At the r²SCAN level, AlGa2Ni2 (space group P-3m1, #164) shows a spin polarisation of the current, negative for the minority spin of 0.00 %, a lowest plasma frequency of any direction of 4.96 eV, a highest plasma frequency of any direction of 5.81 eV, a resistivity times mean free path of 13.6 10⁻¹⁶ Ω m², a resistivity times mean free path, along the best axis of 12.4 10⁻¹⁶ Ω m² and a resistivity times mean free path, along the worst axis of 16.7 10⁻¹⁶ Ω m².
At the r2SCAN+rVV10 level, a SnZnAg2TeS3(0 0 1) slab (space group Cm, #8) (remark: may be polar) shows a surface energy of 0.94 J/m².
At the r²SCAN level, spinel magnesium cobaltite shows a volume of 9.4 Å³ per atom.
At the r²SCAN level, a pyrochlore cadmium pyroniobate(2 1 0) slab shows a surface energy of 1.26 J/m².
At the r²SCAN level, Pt2SrAs2 (space group Pbcn, #60) (temperature: 300) shows a lattice thermal conductivity in its best direction at 300 K by the Boltzmann equation in r2SCAN of 7.88 W/(m K), a mean lattice thermal conductivity with one isotope of each element at 300 K by the Boltzmann equation in r2SCAN of 6.29 W/(m K), a share of the heat-carrying phonons' scattering that is by four-phonon collisions at 300 K by the Boltzmann equation in r2SCAN of 4.6 %, a free path beyond which half of the heat is carried at 300 K by the Boltzmann equation in r2SCAN of 44.4 nm, a lattice thermal conductivity along a at 300 K by the Boltzmann equation in r2SCAN of 7.88 W/(m K) and a lattice thermal conductivity along b at 300 K by the Boltzmann equation in r2SCAN of 6.27 W/(m K).
According to r2SCAN0, SrB2O4 (strontium metaborate) (space group Pccn, #56) (remark: without LO-TO splitting) has a top optical phonon of 1470 cm⁻¹.
According to HSE06, LiTl2CrF6 (space group Fm-3m) has a calculated band gap of 4.61 eV.
At the r2SCAN with the gap of HSE06, with independent particles level, Re3AgBa6Li2N12 (space group P2_1/m, #11) shows a film's extinction coefficient k at 193 nm of 1.18 and a film's refractive index n at 193 nm of 2.24.
According to HSE06, GeO2 (germania) (space group I-43m, #217) has a net moment of 0.00 μB per atom.
According to r²SCAN, a Tc2MoSi(1 0 0) slab (space group P4_2/mmc, #131) has a surface energy of 2.25 J/m².
According to r2SCAN+U, with HSE06's ε∞, MoTiGdO6 (space group P2_12_12_1, #19) has a highest vibration at Γ, with the longitudinal shift of 849 cm⁻¹ and a largest principal refractive index of 2.40.
According to r2SCAN+U, the (001) surface of FeVO4 (space group C2/m) has a surface energy of 0.43 J/m².
According to r²SCAN, Sm2GeO5 (space group C2/c, #15) has a bulk modulus of 73 GPa.
At the r²SCAN level, HfTiRu2 (space group Fm-3m) shows a density of 11.35 g/cm³, an energy above competing phases of 35 meV/atom, a cohesive energy of 6.73 eV/atom and a states at Fermi level of 0.16 per eV per atom.
At the r2SCAN+U level, Mo2La5O12 (space group C2, #5) shows a free path beyond which half of the heat is carried at 300 K by the Boltzmann equation in r2SCAN+U of 43.9 nm and a share of the heat-carrying phonons' scattering that is by four-phonon collisions at 300 K by the Boltzmann equation in r2SCAN+U of 4.5 %.
At the HSE06, with r2SCAN's spin-orbit correction level, ZrBi2O4F2 (space group I4/mmm, #139) (wavelength: 248, thickness: 2000, diameter: 80, bias: 5, gap: HSE06, bands: semilocal) shows a calculated band gap in the photodiode of 3.71 eV.
According to QSGW with the vertex, BAsO3 (space group Cc, #9) has a band gap by QSGW with the vertex of 8.07 eV and a least direct gap by QSGW with the vertex of 8.50 eV.
According to anisotropic Eliashberg theory in r2SCAN, Zr2CO (space group R-3m, #166) (spin-orbit: if heavy) has a superconducting temperature by anisotropic Eliashberg theory in r2SCAN, with any correction for spin-orbit coupling of 1.8 K.
At the r2SCAN+rVV10 level, As2Se5 (arsenic pentaselenide) (space group Ama2, #40) shows a bulk modulus of 13 GPa.
In the lab, GaSe (P-6m2) shows a thermal conductivity of 16.2 W/(m K) (single crystal, in the basal plane, 300 K, read from curves of Guseinov & Rasulov 1966). At the Boltzmann equation in PET-MAD, on a structure that the potential relaxed and DFT didn't level, GaSe (gallium(II) selenide) (space group R-3, #148) (temperature: 300) shows a mean lattice thermal conductivity at 300 K by the Boltzmann equation in a learned potential of 7.80 W/(m K), a lattice thermal conductivity in its best direction at 300 K by the Boltzmann equation in a learned potential of 12.48 W/(m K), a lattice thermal conductivity in its worst direction at 300 K by the Boltzmann equation in a learned potential of 5.45 W/(m K), a ratio of the best direction's lattice thermal conductivity to the worst's at 300 K by the Boltzmann equation in a learned potential of 2.29, a mean lattice thermal conductivity with one isotope of each element at 300 K by the Boltzmann equation in a learned potential of 7.97 W/(m K) and a mean width of the phonons, as a share of their frequency, at 300 K by the Boltzmann equation in a learned potential of 0.84 %.
According to r²SCAN, Zr3Y4O12 (space group P-1, #2) (temperature: 300) has a lattice thermal conductivity in its best direction at 300 K by the Boltzmann equation in r2SCAN of 7.25 W/(m K), a mean lattice thermal conductivity with one isotope of each element at 300 K by the Boltzmann equation in r2SCAN of 6.33 W/(m K), a share of the heat-carrying phonons' scattering that is by four-phonon collisions at 300 K by the Boltzmann equation in r2SCAN of 3.6 %, a free path beyond which half of the heat is carried at 300 K by the Boltzmann equation in r2SCAN of 56.2 nm, a lattice thermal conductivity along a at 300 K by the Boltzmann equation in r2SCAN of 6.30 W/(m K) and a lattice thermal conductivity along b at 300 K by the Boltzmann equation in r2SCAN of 7.01 W/(m K).
At the r2SCAN+rVV10 level, In2RhRu (space group Fm-3m, #225) shows an energy above competing phases of 43 meV/atom and a states at Fermi level of 0.31 per eV per atom.
At the PBEsol level, LaTe2S (space group Cmcm, #63) shows a calculated band gap of 0.00 eV.
According to HSE06, NF3 (nitrogen(III) fluoride) (space group Fd-3, #203) has a calculated band gap of 9.44 eV.